Q: What does rev-vdW-DF2 give for the (001) surface of NbV6Mo2 [C2/m] (8.7 Å thick layer) (remark: doubtful: it includes the strain energy of another functional's geometry)?
A: The surface energy is 2.99 J/m2.

Task: estimate the GAM result for neutral Cu_i in ordered In0.25Ga0.75As0.75Sb0.25 [Amm2] (32-atom cell, μi = μi(pure element)) (remark: doubtful: it includes the strain energy of another functional's geometry).
Answer: formation energy 2.14 eV

Q: What does DFT (PBEsol) give for a (110)-oriented slab of Cs2NaScH6 (film thickness ~9 Å)?
A: The lattice constant a is 6.273 Å, the lattice constant b is 8.871 Å and the height between the outermost atoms is 8.694 Å.

Task: estimate the DFT-LDA result for ordered Cs1.75K0.25CdPb [Cm] (middle impurity pair) (remark: doubtful: it includes the strain energy of another functional's geometry).
Answer: interaction energy of the pair (negative for attraction) -0.004 eV

Q: What does vdW-DF-cx give for Au substituting for Ir in Mg3Ir2Cu [C2/m] (1 in 8) (remark: doubtful: it includes the strain energy of another functional's geometry)?
A: The substitution energy is -0.52 eV.

Q: What does DFT (PBEsol) give for Ti_Sn in ilmenite-type CaSnO3 (substituted fraction x = 1/8)?
A: The substitution energy is -4.00 eV.

Task: estimate the MACE-MPA-0+D3(BJ) (machine-learned potential) result for the (110) surface of InSnI3 [C2/m] (12.9 Å film).
Answer: surface energy 0.24 J/m2

Task: estimate the PBEsol+DMFT result for a neutral Ti-on-V antisite in SrTiVO5 [C2/c] (32-atom cell).
Answer: largest lasting moment of a d shell in the paramagnet 0.930 μB and largest instantaneous moment of a d shell 1.574 μB

Task: estimate the r²SCAN+SOC result for the (110) surface of La5SnTe4 [I4/m] (14.4 Å thick layer) (remark: doubtful: it includes the strain energy of another functional's geometry).
Answer: surface energy 0.62 J/m2

Q: What does r2SCAN meta-GGA give for the (100) surface of Rh2PdSn [I4/mmm] (8.1 Å thick layer)?
A: The density of states within about 0.2 eV of the Fermi level is 1.137 states/eV per atom.

Task: estimate the revTPSS result for Tl_Al (15-fold site) in Fe3Al2Si3 [P-1] (substituted fraction x = 1/8).
Answer: calculated widest gap near the Fermi level 0.268 eV and calculated gap between filled and empty levels 0.268 eV
When undoped Fe3Al2Si3 (P-1) is measured, the band gap is 0.18 eV (polycrystal, Arrhenius plot of resistivity).

Task: estimate the HSE06 hybrid DFT result for the (001) surface of Ca3InGa [Cmcm] (5.3 Å film).
Answer: calculated band gap 0.00 eV

Task: estimate the DFT (PBEsol) result for Mo_Fe (next to 3 Fe, 3 Ga and 6 Mn) in Mn5Fe5Ga2 [C2/m] (Mo doping level: 20%) (remark: doubtful).
Answer: density of states within about 0.4 eV of the Fermi level 0.998 states/eV per atom, spin polarisation near the Fermi level 11.17 %, net spin moment of the cell 6.31 μB and largest spin moment on one atom 1.831 μB

Q: What does DFT-LDA give for Ag5Se2S [Imm2]?
A: The calculated band gap is 0.00 eV.

Q: What does r2SCAN meta-GGA give for the (11-20) surface of LaSF [P-6m2] (12.3 Å thick layer)?
A: The calculated band gap is 2.26 eV.
Experimentally, bulk LaSF (tetragonal, PbFCl type, P4/nmm) has an optical gap of 3.0 eV (diffuse reflectance).

Task: estimate the r2SCAN meta-GGA result for Co_Li (site 2 of 2) in Li2ScRhO4 [P2/m] (substituted fraction x = 1/8).
Answer: calculated widest gap near the Fermi level 1.241 eV and calculated gap between filled and empty levels 0.000 eV

Task: estimate the DFT (PBEsol) result for the (010) surface of Co2Pt2Cu [Imm2] (3.6 Å film).
Answer: work function 4.99 eV

Q: What does HSE06 hybrid DFT give for the (100) surface of CuAl2-type FeGe2 (5.8 Å thick layer) (remark: doubtful)?
A: The density of states within about 0.2 eV of the Fermi level is 0.283 states/eV per atom and the spin polarisation near the Fermi level is -2.38 %.

Task: estimate the N12 result for neutral V_Si (4-fold site) in Ca2Cu4ZnSi3 [P-4m2] (30-atom cell, μi = μi(pure element)) (remark: doubtful: it includes the strain energy of another functional's geometry).
Answer: formation energy 2.10 eV

Task: estimate the HSE06 hybrid DFT result for neutral N_i in ordered Sc0.375In0.25Al0.375N [P2/m] (calculated in a cell of 32 atoms) (remark: doubtful).
Answer: calculated widest gap near the Fermi level 1.036 eV

Q: What does MGGAC give for neutral Mn_Al in V3Mn2Al2 [R-3m] (calculated in a cell of 28 atoms) (remark: doubtful: the cells may be in different spin or electronic states, so their differences needn't come from the stated change)?
A: The spin polarisation near the Fermi level is 17.62 % and the net spin moment of the cell is 15.87 μB.

Q: What does PET-OMAD-S+D3(BJ) (machine-learned potential) give for KInBr3 [R3]?
A: The volume is 33.2 Å³/atom.

Task: estimate the DFT-LDA result for neutral S_i in CaSb2S4 [P1] (28-atom cell, μi = μi(pure element)) (remark: doubtful: it includes the strain energy of another functional's geometry).
Answer: formation energy 0.14 eV

Task: estimate the DFT (PBEsol) result for Li_Pd in ordered TiPdNiIn0.5Al0.5 [P-4m2] (substituted fraction x = 1/8).
Answer: density of states within about 0.4 eV of the Fermi level 0.740 states/eV per atom

Task: estimate the mTASK result for SrPb2Te2Se [Immm].
Answer: hole mass (harmonic mean over directions) 0.199 m_e

Q: What does PET-MAD-S 1.6+D3(BJ) (machine-learned potential) give for FrKCl2 [R-3m]?
A: The bulk modulus is 15 GPa.

Task: estimate the DFT (PBEsol) result for PbF3 [Fm-3m].
Answer: bulk modulus 51 GPa

Task: estimate the HSE06 hybrid DFT result for Ti_La in LiLa2FeO6 [R-3] (substituted fraction x = 1/8) (remark: not the ground state).
Answer: substitution energy 1.68 eV

Task: estimate the r2SCAN meta-GGA result for the (10-10) surface of Pt7Au2 [P-31m] (8.4 Å thick layer).
Answer: density of states within about 0.2 eV of the Fermi level 1.437 states/eV per atom

Task: estimate the N12 result for the (0001) surface of NiGeO3 [R-3] (13.6 Å film).
Answer: electron affinity 4.49 eV

Q: What does HSE12 give for the (110) surface of TaRu3Ge2 [P4/mmm] (8.5 Å thick layer)?
A: The calculated band gap is 0.00 eV.

Q: What does PET-MAD-S 1.6 (machine-learned potential) give for a neutral Se-on-Te antisite (next to 1 Hf and 2 Ta) in HfTaSe2Te2 [P-1] (24-atom cell, from the pure elements) (remark: doubtful: it includes the strain energy of another functional's geometry)?
A: The formation energy is -0.83 eV.